Computed values

compound & space group & lab value & theory & remark & result \\
\hline
4H-tin disulfide & - & - & PBE+D3(BJ) & - & shear modulus (Hill average) 23.51 GPa; Young's modulus (Hill average) 57.76 GPa; energy relative to the Fd-3m structure -4.56 meV/atom; Poisson's ratio (Hill average) 0.229 \\
CrH$_2$ (chromium dihydride) & Fm$\bar{3}$m & - & MACE-MPA-0 (machine-learned potential) & not the ground state & shear modulus (Hill average) 71.90 GPa; Young's modulus (Hill average) 175.3 GPa; elastic constant C11 217.1 GPa; elastic constant C12 47.71 GPa; elastic constant C44 64.44 GPa; Poisson's ratio (Hill average) 0.220 \\
InN (indium nitride) & - & C12 104 GPa (wurtzite, 300 K); InN (P63mc): C11 225 GPa (film, grazing-incidence inelastic x-ray scattering), C13 108 GPa (film, grazing-incidence inelastic x-ray scattering), C33 265 GPa (film, grazing-incidence inelastic x-ray scattering) & DFT (LDA) & doubtful & shear modulus (Hill average) 55.85 GPa; Young's modulus (Hill average) 148.4 GPa; elastic constant C11 225.9 GPa; elastic constant C12 114.7 GPa; elastic constant C13 94.83 GPa; elastic constant C33 239.2 GPa \\
NbTiC$_2$ & P4/mmm & - & PET-MAD-S 1.6 (machine-learned potential) & - & shear modulus (Hill average) 179.8 GPa; Young's modulus (Hill average) 433.9 GPa; elastic constant C11 481.2 GPa; elastic constant C12 172.8 GPa; elastic constant C13 84.07 GPa; elastic constant C33 572.9 GPa \\
BaPbGe2O6 & P4/mmm & - & MACE-MPA-0 (machine-learned potential) & - & shear modulus (Hill average) 88.36 GPa; Young's modulus (Hill average) 223.2 GPa; elastic constant C11 219.2 GPa; elastic constant C12 123.7 GPa; elastic constant C13 123.5 GPa; elastic constant C33 231.6 GPa \\
TiMoS$_4$ & Cmmm & - & PET-OMAD-S (machine-learned potential) & - & shear modulus (Hill average) 38.47 GPa; Young's modulus (Hill average) 102.6 GPa; Poisson's ratio (Hill average) 0.333; longitudinal speed of sound in a polycrystal 6.120 km/s; transverse speed of sound in a polycrystal 3.060 km/s; elastic Debye temperature 387.6 K \\
NbTa$_2$C$_3$ & I4/mmm & - & PET-OMat-S (machine-learned potential) & - & shear modulus (Hill average) 175.4 GPa; Young's modulus (Hill average) 441.3 GPa; elastic constant C11 531.1 GPa; elastic constant C12 246.1 GPa; elastic constant C13 141.7 GPa; elastic constant C33 615.4 GPa \\
Sn$_2$AgMg$_2$ & I4$_1$/amd & - & SevenNet-0 (machine-learned potential) & doubtful: it relaxed to a cell whose proportions differ from the given one's by over 8% & shear modulus (Hill average) 3.32 GPa; Young's modulus (Hill average) 9.72 GPa; elastic constant C11 54.89 GPa; elastic constant C12 31.44 GPa; elastic constant C13 42.46 GPa; elastic constant C33 44.87 GPa \\